DFT results

Compound, Space group, Theory, Computed energy band gap [eV], observed
CdPbP14, Pnma, HSE, 2.10, -
Li3AlTe3, C222_1, HSE, 2.90, -
KNaLu2O4, R-3m, HSE, 5.50, -
Ba2ZnSb, Fm-3m, r²SCAN, 0.00, -
BaCu5S4, I-4m2, r²SCAN, 0.00, -
lithium chlorosulfate (LiSO3Cl), C2/m, r2SCAN+rVV10, 5.14, -
La3Fe2H15, R3m, HSE, 2.66, -
magnesium tellurite (MgTeO3), Pnma, r2SCAN+rVV10, 3.86, -
HgCd2F6, Immm, DD-r2SCANH with spin-orbit coupling, 6.06, -
MgTeO4, Cmmm, HSE, 2.80, -
Sr3Rh8B6, Fmmm, r²SCAN, 0.00, "band gap = 0 eV (a metal, no gap)"
TlAsSe2, P2_1, r²SCAN, 1.25, -